First-principles data

We ran r2SCAN+D3(BJ) on C26H12Cl4GaTe14 (space group P21/m) and found that its density ρ is 3.541 g/cc, its mean nearest-neighbor separation is 1.499 Å, its a is 7.700 Å, its unit-cell parameter b is 35.83 Å, its c is 8.517 Å and its lattice parameter β (conventional cell) is 112.1 deg.

We ran DFT-r2SCAN on Zr₂PdCu (space group P4/mmm) and found that its density ρ is 8.170 g/cc, its mean nearest-neighbor separation is 2.842 Å, its a is 3.332 Å, its c is 6.451 Å and its avg. NN distance at the Zr site (8 neighbors) is 2.856 Å.

When YbPd5Al2 (I4/mmm) is measured, a = 4.087, c = 14.592 Å (polycrystal, Guinier powder X-ray diffraction). We ran DFT-PBEsol on YbPd₅Al₂ (space group I4/mmm) and found that its density ρ is 10.28 g/cc, its mean nearest-neighbor separation is 2.631 Å, its a is 4.090 Å, its c is 14.66 Å and its avg. NN distance at the Yb site (12 neighbors) is 2.925 Å.

We ran DFT-PBEsol on Ag₂MgZrSeS₃ (space group Pm) and found that its density ρ is 5.012 g/cc, its mean nearest-neighbor separation is 2.457 Å, its a is 6.595 Å, its unit-cell parameter b is 3.737 Å, its c is 6.808 Å and its lattice parameter β (conventional cell) is 90.07 deg.

When CaTaN2 (space group I41/amd) is calculated with DFT-r2SCAN, the density ρ is 8.686 g/cc, the mean nearest-neighbor separation is 2.161 Å, the a is 4.555 Å, the c is 9.180 Å and the avg. NN distance at the Ta site (6 neighbors) is 2.229 Å.

When CaAg₆Sb₂ (space group P4/mmm) is calculated with DFT-r2SCAN, the density ρ is 7.941 g/cc, the mean nearest-neighbor separation is 2.916 Å, the a is 4.277 Å, the c is 10.64 Å and the avg. NN distance at the Sb site (5 neighbors) is 2.882 Å.

When Ba5Mg (space group P4/mmm) is calculated with DFT-r2SCAN, the density ρ is 3.336 g/cc, the mean nearest-neighbor separation is 4.102 Å, the a is 4.434 Å, the c is 18.00 Å and the closest interatomic contact involving magnesium is 3.770 Å.

We ran DFT-PBEsol on Ga₃Al₂N₄As (space group Cm) and found that its density ρ is 5.159 g/cc, its mean nearest-neighbor separation is 1.982 Å, its a is 10.95 Å, its unit-cell parameter b is 3.310 Å, its c is 8.120 Å and its lattice parameter β (conventional cell) is 120.4 deg.